At the HSE06@PBE level, cubic aluminum arsenide shows a calculated smallest direct gap of 2.770 eV. As measured, it has a smallest direct gap of 3.02 eV (zincblende, 300 K, earlier measurement quoted from literature). At the HSE06@PBE level, ordered Cd0.5Zn0.5S in R3m, #160 shows a calculated smallest direct gap of 2.366 eV. At the PET-OMAD-S (machine-learned potential) level, B2NP in P3m1, #156 (+1.8% shear strain between [11-20] and [1-100]) shows an energy relative to the unstrained cell of 1.341 meV/atom and a shear stress of 2.661 GPa. According to revPBE+D3(BJ), CaSi2Ge2 in P-3m1 has a density of states within about 0.2 eV of the Fermi level of 0.267 states/eV per atom. At the r2SCAN level, ordered W0.25Mo0.75 in P4/mmm, #123 shows a volume of 15.7 Å³ per atom. According to PBEsol, 1T-palladium ditelluride (at 1 GPa) has a volume of 23.6 Å³ per atom. Experimentally, PdTe2 (P-3m1) at ambient pressure has a volume of 23.90 Å³/atom (113 K, diffraction). At the PBEsol level, KYS2 in R-3m, #166 shows a bulk modulus of 47 GPa. According to r2SCAN, SrCdSi in P-6m2, #187 has a formation energy of -0.40 eV per atom. According to vdW-DF2, Cu3Au-type TiIr3 has a volume of 15.7 Å³ per atom. When TiIr3 (Pm-3m) is measured, the volume is 14.21 Å³/atom (diffraction). At the PBEsol level, ordered Ga0.25Al0.75N in P-4m2, #115 (+1% uniaxial strain along [001]) (remark: without LO-TO splitting) shows a highest zone-center phonon of 816 cm⁻¹. At the PBEsol level, wurtzite GaN in P63mc shows a volume of 11.4 Å³ per atom. Experiment gives it a volume of 11.52 Å³/atom (diffraction). At the PBE+D3 level, KLiBr2 in P4/mmm (remark: doubtful: the cell and its end members may not have kept one structure) shows an energy of mixing from LiBr and KBr in the Fm-3m structure of 153.3 meV/atom. At the r2SCAN level, γ-vanadium dihydride in Fm-3m, #225 (-1% biaxial strain in the (001) plane) shows a phonon-limited resistivity at 300 K of 13.9 μΩ cm. At the PBEsol level, HfSiS in P4/nmm shows a shear modulus (Hill average) of 104.1 GPa, a Young's modulus (Hill average) of 253.3 GPa, an elastic constant C11 of 278.0 GPa, an elastic constant C12 of 87.93 GPa, an elastic constant C13 of 86.89 GPa and an elastic constant C33 of 262.6 GPa. At the optB86b-vdW level, B2 W0.5Mo0.5 shows a volume of 15.8 Å³ per atom. At the PBE+D3(BJ) level, AlBAs2 in P-4m2, #115 (+2% biaxial strain in the (001) plane) shows a hole mass (harmonic mean over directions) of 0.219 m_e, an energy relative to the unstrained cell of 7.240 meV/atom and a mean in-plane stress, positive in tension of 3.104 GPa.